Task: estimate the DFT (PBEsol) result for Nb2MnB2 [P4/mbm].
Answer: magnetic moment 0.08 Bohr magnetons per atom

Q: What does DFT (LDA) give for Ti3Hg [Pm-3m]?
A: The V/N is 16.5 Å3/atom.
Experiment gives it a volume of 18.07 Å³/atom (diffraction).

Q: What does DFT (PBE) give for Na4SnS4 [P-42_1c] (uniaxial strain ∥ [110]: +2%)?
A: The conduction-band effective mass is 0.32 m_e.

Q: What does DFT (PBEsol) give for Li6O2ClBr [P4/mmm] (under biaxial strain of +2% in the (001) plane, other dimensions fixed)?
A: The softest optical mode frequency at q = 0 (negative if unstable) is 102.2 1/cm.

Q: What does DFT (PBEsol) give for Ba2ZrTiO6 [P4/mmm] (at p = 8 GPa) (remark: doubtful)?
A: The mh* (harmonic average over directions) is 1.184 m_e.

Q: What does LDA (VWN) give for HfSc [Cmmm]?
A: The density of electronic states g(E) within roughly 0.2 eV on either side of the Fermi level is 2.032 states/eV per atom.

Task: estimate the DFT (r2SCAN) result for Zr2CN [R-3m] (ε_biax = -0.75% in the (0001) plane).
Answer: density of electronic states g(E) within roughly 0.2 eV on either side of the Fermi level 0.237 states/eV per atom and average band velocity magnitude at EF 8.636 10⁵ m/s

Q: What does DFT (PBE) give for Cd3HgTe4 [Pm] (uniaxial strain ∥ [010]: +1.5%)?
A: The distance from cadmium to the furthest atom in its first coordination sphere is 2.869 Å and the mean strain normal to the load axis is -0.493 %.